First-principles data

According to r²SCAN+rVV10, C$_{12}$H$_8$FN$_2$O$_2$V (P$\bar{1}$) has a distance between the nearest hydrogen and carbon atoms of 1.08 Å, a distance between the nearest nitrogen and carbon atoms of 1.32 Å, a distance between nearest carbon atoms of 1.36 Å, a distance between the nearest vanadium and oxygen atoms of 1.62 Å and a distance between the nearest vanadium and fluorine atoms of 1.81 Å.
At the r2SCAN level, Ga1 Pd2 (Pnma) shows a volume of 15 A^3/atom. Experiment gives Ga1 Pd2 (Pnma) a volume of 14.43 Å³/atom (295 K, diffraction).